Ca2O4Zr(010) surface (Pbam), slab thickness = 14.7 Å; SCAN+rVV10; calculated min. direct gap 3.880 eV
CaI4Sr (P2/m); vdW-DF3-opt2; calculated min. direct gap 3.588 eV
BiNO4 (Aem2); r2SCAN+D3(BJ)-ATM; calculated min. direct gap 3.424 eV
AlAsCa2Ge (P21/m); HSEsol; calculated min. direct gap 0.382 eV
K2NiF4-type calcium orthosilicate(100) surface (I4/mmm), slab thickness = 8.9 Å; PBEsol+D3(BJ); calculated min. direct gap 3.210 eV
Cd4MgSe5 (I-4); DFT (LDA); calculated min. direct gap 0.693 eV
AsCuSSi(11-20) surface (R3m), slab thickness = 7.5 Å; r2SCAN+SOC; calculated min. direct gap 0.902 eV
O8Sr2Zr3(110) surface (C2/m), slab thickness = 16.9 Å; BEEF-vdW; calculated min. direct gap 3.746 eV
AlAsGaP(11-20) surface (P3m1), slab thickness = 7.8 Å; PBEsol+D3; calculated min. direct gap 1.783 eV
BiIn3Te6 (P21/m), sheet, 1 layer; r2SCAN+D3(BJ); calculated min. direct gap 0.753 eV
AgSe3SrY(100) surface (P21/m), slab thickness = 8.0 Å; DFT-HSE06; calculated min. direct gap 2.203 eV
Ge3N4O3Y2, film, in (100) orientation,, ca. 8 Å thick, in the ordered crystal's own setting; HSE03; calculated min. direct gap 1.694 eV
Cd5S3SeTe(100) surface (Imm2), slab thickness = 6.4 Å; DFT-r2SCAN; calculated min. direct gap 1.526 eV
FNbO3Rb2(100) surface (I4mm), slab thickness = 10.0 Å; DFT-HSE06; calculated min. direct gap 2.691 eV
strontium monofluorophosphate(001) surface (P21/c), slab thickness = 6.9 Å; DFT-HSE06; calculated min. direct gap 6.609 eV
Cs4HITe(100) surface (I4mm), slab thickness = 14.1 Å; WC; calculated min. direct gap 1.434 eV
diindium sulfide(10-10) surface (P31m), slab thickness = 5.7 Å; DFT (LDA); calculated min. direct gap 0.579 eV
B4CO4(110) surface (I-4), slab thickness = 8.1 Å; DFT-PBEsol; calculated min. direct gap 4.580 eV
MgPb2SSe2 (Imm2), (010) surface, 8.8 Å film; DFT-HSE06; calculated min. direct gap 1.651 eV
In4SSe3 (P2/m); vdW-DF2; calculated min. direct gap 0.430 eV
P2PdS6 (C2), ultrathin sheet, 1-layer-thick film; v2-sregTM; calculated min. direct gap 1.169 eV
AlIn4P4Sb(100) surface (Imm2), slab thickness = 8.4 Å; DFT (LDA); calculated min. direct gap 0.665 eV
Pb3SeTe2 (P4/nmm); DFT-r2SCAN; calculated min. direct gap 0.779 eV
yttrium selenide fluoride(11-20) surface (P63/mmc), slab thickness = 7.9 Å; HISS; calculated min. direct gap 3.497 eV
BeS2Zn(100) surface (Pna21), slab thickness = 15.5 Å; SCAN+rVV10; calculated min. direct gap 3.627 eV
Cd3Hg2S2Te3(010) surface (Cm), slab thickness = 4.4 Å; DFT-HSE06; calculated min. direct gap 2.495 eV
PbSnTe2 (Amm2), ultrathin sheet, 1-layer-thick film; HSE06@PBE; calculated min. direct gap 1.197 eV
In3GaAs4 (P3m1), (11-20) surface, 8.4 Å film; DFT-PBEsol; calculated min. direct gap 1.154 eV [observed: bulk In3GaAs4 (alloy, F-43m): band gap = 0.57 eV (13 K, photoluminescence)]
Al2BGaP4(11-20) surface (P3m1), slab thickness = 3.7 Å; HSE03; calculated min. direct gap 1.872 eV
Ga2AlBAs4 (R3m), (11-20) surface, 5.8 Å film; DFT-HSE06; calculated min. direct gap 0.727 eV
KS2Sc(11-20) surface (R-3m), slab thickness = 3.8 Å; DFT (LDA); calculated min. direct gap 2.651 eV
Br3KSr(100) surface (Cmcm), slab thickness = 8.8 Å; vdW-DF-C09; calculated min. direct gap 3.737 eV